According to HSE06@PBE, Ga2 O4 Sn1 (Ama2) ([001]–[100] shear strain: +2.25%) has a theoretical smallest direct gap of 4.100 eV. According to DFT-PBE, ordered AlP₀.₅As₀.₅ (R3m) has a transverse speed of sound in a polycrystal of 3.804 km/s and an elastic Debye temperature of 447.9 K. According to DFT (LDA), Ba1 O6 Pb1 Zr2 (P4/mmm) (ε_biax = +1% in the (001) plane, all other strains zero) (remark: doubtful) has a hole mass (harmonic mean over directions) of 1.450 m_e. According to DFT-PBEsol, Bi1 Nb1 O6 Pb2 (Pmm2) has an electron effective mass of 0.55 m_e. At the r2SCAN+rVV10 level, GaB5N4P2 (P3m1) shows a density of states within about 0.4 eV of the Fermi level of 0.054 states/eV per atom. At the PBE+D3(BJ) level, ordered InTe₀.₅Se₀.₂₅S₀.₂₅ (P3m1) shows a formation energy of -0.38 eV/atom. At the PET-OMAD-S (machine-learned potential) level, CdHgS2 (R3m) (remark: without LO-TO splitting) shows a highest zone-center phonon of 290 cm-1. At the DFT (LDA) level, Hf3 Ni2 Si3 (Cmcm) ((001) plane strained biaxially by +1%) shows a theoretical band gap of 0.00 eV. At the LAK level, TiAl (R-3m) shows a density of states within about 0.2 eV of the Fermi level of 1.001 states/eV per atom and a mean Fermi velocity of 3.034 10⁵ m/s. At the DFT-PBE level, orthorhombic tridymite (SiO2) (C2221) (+2.4% biaxial strain in the (001) plane) (remark: without LO-TO splitting) shows a highest zone-center phonon of 1220 cm-1. Measurements on unstrained SiO2 (P42/mnm) find a highest zone-centre phonon of 966.2 cm⁻¹ (Raman). At the DFT-PBEsol level, Mg6Zn2Te7Se (Imm2) (-2.25% biaxial strain in the (001) plane, other dimensions held) shows an electron effective mass of 0.71 m_e. According to PBE+rVV10L, GaAlN2 (P3m1) has a volume of 11.1 Å³/atom. At the DFT-PBEsol level, Cl6 Cs1 Pt1 Rb1 (F4̄3m) (remark: without LO-TO splitting) shows a highest zone-center phonon of 336 cm-1. At the DFT-PBEsol level, Ge1 Mn2 Mo1 O7 (Cm) shows a lattice constant a of 6.526 Å, a lattice constant b of 8.716 Å, a lattice constant c of 5.071 Å, a density of 4.605 g/cm³, a mean distance to the nearest neighbour of 1.823 Å and a β of the conventional cell of 102.5 °. According to SevenNet-l3i5+D3(BJ) (machine-learned potential), cubic SrTiO₃ (Pm3̄m) ((001) plane strained biaxially by +1%) has an energy relative to the unstrained cell of 2.597 meV/atom and a mean in-plane stress, positive in tension of 3.397 GPa. At the DFT-PBEsol level, Al2 Ga1 In3 Sb6 (P4̄m2) ((001) plane strained biaxially by -2%) shows a strain normal to the (001) plane of 2.102 %.